Calculated properties

* MgV4GaC2 (magnesium vanadium gallium carbide) (No. 187): GGA-PBEsol formation energy per atom -0.45 eV/atom
* LuYO3 (P21/m): GGA-PBEsol calculated direct band gap 2.361 eV
* PdNiGe (palladium nickel germanide) (No. 129), -1.5% biaxial strain in the (110) plane: r²SCAN (remark: without LO-TO splitting) top zone-centre optical mode 311 1/cm
* BaSrCa2S8 (barium strontium calcium sulfide) (No. 3): optB88-vdW reciprocal of the direction-averaged inverse hole effective mass 0.667 m_0
* Zr-Hf-Ru compound ZrHf2Ru3 (No. 123): HSE (remark: doubtful: it includes the strain energy of another functional's geometry) formation energy per atom -0.97 eV/atom
* VNi2Si2 (vanadium nickel silicide) (No. 139): WC density of states N(E) averaged over approximately EF ± 0.2 eV 0.546 states/eV per atom, spin polarisation of the electronic states near the Fermi level -15.37 %, largest local magnetic moment (spin contribution) 0.750 μ_B
* Ir-Ni compound Ir4Ni (No. 166), -1% biaxial strain in the (0001) plane: PET-OMat-S (machine-learned potential) (remark: without LO-TO splitting) top zone-centre optical mode 251 1/cm
* 1T-HfSe2 (No. 164), +4.5% shear strain between [1-100] and [0001]: PBE0 calculated band gap Eg 1.77 eV [observed: unstrained HfSe2 (P-3m1): band gap 1.1 eV]
* NaHClF (No. 31): QSGW calculated band gap Eg 9.42 eV
* Fe-Co-Ir compound FeCo2Ir6 (No. 162): SevenNet-l3i5 (machine-learned potential) (remark: not the ground state) GH 128.4 GPa, VRH Young's modulus 323.4 GPa, max. Γ phonon freq. (computed cell) 363.2 1/cm, energy relative to the composition-weighted average of FeIr2 and CoIr2 in their P-3m1 forms -13.46 meV atom⁻¹, Poisson's ratio from the Hill-averaged bulk and shear moduli 0.260, isotropic aggregate VP 4.670 km/s
* PbSb2O6 (No. 12): r²SCAN bulk elastic modulus 93 GPa
* Co2Zn2Ge (cobalt zinc germanide) (No. 164): TPSS (remark: doubtful: it includes the strain energy of another functional's geometry) formation energy per atom -0.07 eV/atom
* MgCd2S3 (magnesium cadmium sulfide) (No. 164), -1% biaxial strain in the (0001) plane: GGA-PBEsol (remark: without LO-TO splitting) top zone-centre optical mode 323 1/cm
* InAlSb2 (R3m), +1.5% biaxial strain in the (0001) plane, other dimensions held: B3PW91 calculated direct band gap 1.176 eV
* CaScPO (No. 51): GGA-PBEsol max. Γ phonon freq. (computed cell) 534.1 1/cm
* Sr2Ni2Ru2Si3Ge (No. 5): r²SCAN volume 17.7 A^3/atom
* Ba2LuPO6 (No. 225), +1.6% biaxial strain in the (001) plane: GGA-PBEsol volume 12.7 A^3/atom
* La-Ni-Cu-Zn compound LaNiCuZn (No. 160): BEEF-vdW calculated band gap Eg 0.00 eV
* TaTi3C2 (tantalum titanium carbide) (No. 6): r²SCAN volume 13.3 A^3/atom
* HfTi3Si2C6 (No. 156), +0.75% biaxial strain in the (0001) plane: r²SCAN lattice strain perpendicular to the (0001) planes -0.535 %
* InSnBi (F-43m): DFT-LDA volume 32.0 A^3/atom
* InGa5As6 (indium gallium arsenide) (No. 156): r2SCAN+D3(BJ)+SOC electron band mass 0.04 m_0
* Ga3AlP2As2 (R3m): rev-vdW-DF2 (remark: doubtful: it includes the strain energy of another functional's geometry) formation energy per atom -0.40 eV/atom
* CaLiAuAl (Cmc21), on the lattice of CaMgAuAl: HSEsol calculated band gap Eg 0.00 eV
* Al4CO4 (No. 36), +1% uniaxial strain along [010]: GGA-PBEsol static dielectric constant ε0 6.3
* Rb2H2S (No. 15): r²SCAN average S-site bond length (10 nearest neighbors) 3.377 angstrom
* Al5As3Sb2 (No. 44), +1% biaxial strain in the (001) plane: GGA-PBEsol minimum optical phonon frequency ω_min at the Γ point (imaginary modes negative) 55.90 1/cm, directionally averaged lattice thermal conductivity κL at 300 K 25.93 W/(m·K), Tr(κL)/3 at 300 K with zero isotopic mass variance 26.20 W/(m·K)
* ScInAl2N4 (C2/m), -1% biaxial strain in the (001) plane: PBEsol on HSE06 bands + SOC μn (directional avg., T = 300 K) 190.2 cm² V⁻¹ s⁻¹, mean mobility of electrons parallel to the strained plane at T = 300 K 247.5 cm² V⁻¹ s⁻¹, mobility of electrons along the normal to the strained plane at T = 300 K 75.63 cm² V⁻¹ s⁻¹, directionally averaged hole mobility at 300 K 45.64 cm² V⁻¹ s⁻¹, hole mobility at 300 K averaged over directions in the strained plane 60.58 cm² V⁻¹ s⁻¹, μh (300 K, perpendicular to the strained plane) 15.76 cm² V⁻¹ s⁻¹
* Ga3NP2 (No. 119), -1% uniaxial strain along [001]: HSE calculated direct band gap 1.175 eV
* Sr2CaGeO (No. 123): AM05 (remark: doubtful: it includes the strain energy of another functional's geometry) energy relative to the composition-weighted average of Ca3GeO and Sr3GeO in their Pm-3m forms 19.31 meV atom⁻¹
* Cu-Al compound CuAl (No. 67), on the lattice of AgAl: r²SCAN (remark: doubtful) density of states N(E) averaged over approximately EF ± 0.2 eV 0.312 states/eV per atom
* RbScC2S4O2 (No. 2): r²SCAN direction-averaged optical dielectric constant 4.404, direction-averaged n(0) 2.099